{"formula": "3R-tungsten disulphide", "sg": "R3m, rhombohedral", "case": "isolated sheet, thickness of 4 layers", "xc": "LDA", "remark": "doubtful", "ionization potential [eV]": 5.1, "measured": "WS2 (R3m): ionisation energy 5.74 eV (film, 1 layer)"}